Simulation summary

Task: estimate the PBEsol result for Ag2CdSe4Si (I-42m) (remark: without LO-TO splitting).
Answer: highest zone-center phonon frequency 399 cm⁻¹

Task: estimate the HSE06 result for HfNbCr4 intermetallic (F-43m) (remark: without LO-TO splitting).
Answer: highest zone-center phonon frequency 389 cm⁻¹

Q: What does GAM give for Al2In3PSb4 (R3m) (biaxially strained by +3% in the (0001) plane, cell otherwise fixed) (remark: doubtful: the pseudopotential, basis or grid may have caused an error; without LO-TO splitting)?
A: The highest zone-center phonon frequency is 393 cm⁻¹.

Task: estimate the MACE-MPA-0+D3(BJ) (machine-learned potential) result for PdSe2Br6 (P-1) (remark: without LO-TO splitting).
Answer: highest zone-center phonon frequency 265 cm⁻¹

Q: What does LDA give for CaCu4Bi2 intermetallic (R-3m) (remark: without LO-TO splitting)?
A: The highest zone-center phonon frequency is 190 cm⁻¹.

Task: estimate the r2SCAN result for ilmenite-type ZnGeO3 (R-3) (remark: without LO-TO splitting).
Answer: highest zone-center phonon frequency 708 cm⁻¹

Q: What does PBEsol give for Ir4NbV3 intermetallic (I4/mmm) (remark: without LO-TO splitting)?
A: The highest zone-center phonon frequency is 277 cm⁻¹.

Task: estimate the BEEF-vdW result for α-GeSe (Pnma) (-1.5% biaxial strain in the (001) plane) (remark: without LO-TO splitting).
Answer: highest zone-center phonon frequency 229 cm⁻¹
In experiments on unstrained GeSe (gamma, hexagonal layered, P63mc), the highest zone-centre phonon is 269 cm⁻¹ (Raman spectroscopy).

Q: What does PET-OMAD-S (machine-learned potential) give for As5Ga3In4N2 (R3m) (remark: without LO-TO splitting)?
A: The highest zone-center phonon frequency is 514 cm⁻¹.

Q: What does HSE06 give for Sc2HfIr2 intermetallic (P-3m1) (remark: without LO-TO splitting)?
A: The highest zone-center phonon frequency is 263 cm⁻¹.

Q: What does MACE-MPA-0 (machine-learned potential) give for ordered W0.25Mo0.75C (Pmm2) (remark: without LO-TO splitting)?
A: The highest zone-center phonon frequency is 587 cm⁻¹.

Task: estimate the PET-OMat-S (machine-learned potential) result for Hg4Se3Te (R3m) (on the lattice of Cd4Se3Te) (remark: without LO-TO splitting).
Answer: highest zone-center phonon frequency 167 cm⁻¹

Q: What does r2SCAN give for TaNi5 intermetallic (P-62m) (-4.5% strain along [0001], no Poisson relaxation) (remark: without LO-TO splitting)?
A: The highest zone-center phonon frequency is 355 cm⁻¹.

Task: estimate the PET-OMat-S (machine-learned potential) result for Ag2GeTe3 (Cmc2_1) (remark: without LO-TO splitting).
Answer: highest zone-center phonon frequency 214 cm⁻¹

Q: What does r2SCAN give for Ti3Mn intermetallic (Immm) (at p = 6 GPa) (remark: without LO-TO splitting)?
A: The highest zone-center phonon frequency is 299 cm⁻¹.

Q: What does PBEsol give for Cd4S2Te3Zn (R3m) (remark: without LO-TO splitting)?
A: The highest zone-center phonon frequency is 303 cm⁻¹.